Simulation summary

Formula & Symmetry & Case & Method & Remark & Result & experimental value \\
\hline
wurtzite SiGe & - & - & r²SCAN & - & lattice constant a 3.903 Å; lattice constant c 6.452 Å & - \\
SnGe4C & P3m1 & (11-20) facet, 7.7 Å film & PW91 & doubtful: it includes the strain energy of another functional's geometry & surface energy 0.3 J/m2 & - \\
W4S7Te & P3m1 & neutral S vacancy (site 7 of 7), 36-atom cell, from the pure elements & PET-OMat-S+D3(BJ) (machine-learned potential) & - & defect formation energy 3.7 eV & - \\
TiSnS2Se2 & Cm & 2D form, 2 layers & PBE+D3(BJ) & - & mean distance to the nearest neighbour 2.505 Å; height between the outermost atoms 8.936 Å; mean spacing of the layers 5.912 Å & - \\
CoNi3Si8 & Pmmm & - & GGA-PBE & - & density of states within about 0.4 eV of the Fermi level 0.177 states/eV per atom & - \\
alumotantite (AlTaO4) & - & (010) facet, 16.9 Å film & GGA-PBEsol & - & electron affinity 3.8 eV & - \\
Al2Cu & P-3m1 & (10-10) surface, 14.7 Å film & r²SCAN & doubtful & density of states within about 0.2 eV of the Fermi level 0.350 states/eV per atom & - \\
TiWSi4 & F222 & (110) surface, 4.0 Å film & PET-OMat-S (machine-learned potential) & doubtful & surface energy 1.8 J/m2 & - \\
NbVN2 & P-6m2 & - & GGA-PBEsol & - & density of states within about 0.2 eV of the Fermi level 0.312 states/eV per atom; mean Fermi velocity 3.260 10⁵ m/s & - \\
Mg2Cd2SeTe3 & Amm2 & point defect Bi_Se, 1 in 4 & DFT-LDA & - & calculated widest gap near the Fermi level 0.498 eV; calculated gap between filled and empty levels 0.000 eV & - \\
Hf4S7Se & P3m1 & Cl substituting for S (site 2 of 3), 1 in 21 & PBE+D3(BJ) & - & substitution energy -0.1 eV & - \\
GeSb2Te4 & R3m & sheet, 2 layers & rVV10 & - & cleavage energy 0.5 J/m2 & - \\
hexagonal GaTe & P63/mmc & 2D form, 1 layer & DFT-LDA & - & energy of formation -0.3 eV/atom & - \\
Lu2CdSe4 & Fd-3m & - & GGA-PBEsol & - & lattice constant a 11.45 Å & a = 11.515 Å (experimental value from ICSD) \\
BiInSe3 & C2/m & 2D form, 2 layers & r2SCAN+D3(BJ) & - & ionization energy 5.9 eV & - \\
ZrTiO4 & I41/a & - & GGA-PBEsol & - & highest zone-centre vibration of the computed cell 759.7 cm⁻¹ & - \\